We ran PBEsol on Hf3Zr3PtSb2 [P-62m] (-1% biaxial strain in the (11-20) plane) and found that its volume per atom is 20.8 Å^3/atom.
We ran PBEsol on Fe10CoPd [P-1] and found that its volume per atom is 11.5 Å^3/atom.
When Fe2Co2Al3Si [P4/mmm] is calculated with PBEsol, the volume per atom is 11.1 Å^3/atom.
When rock-salt cadmium oxide is calculated with PET-OMat-S (machine-learned potential), the volume per atom is 13.7 Å^3/atom. As measured, it has a volume of 12.95 Å³/atom (diffraction).
When Cs2IrF6 [P-3m1] is calculated with SevenNet-l3i5 (machine-learned potential), the volume per atom is 20.0 Å^3/atom. Experimentally, it has a volume of 18.78 Å³/atom (296 K, diffraction).
We ran GAM on Ru4Co5 [I4/mmm] and found that its volume per atom is 12.5 Å^3/atom.
We ran rigid-ion Morse (force field) on cubic perovskite barium metasilicate and found that its volume per atom is 11.3 Å^3/atom.
We ran r²SCAN on MgCd3SeTe3 [Amm2] and found that its volume per atom is 33.2 Å^3/atom.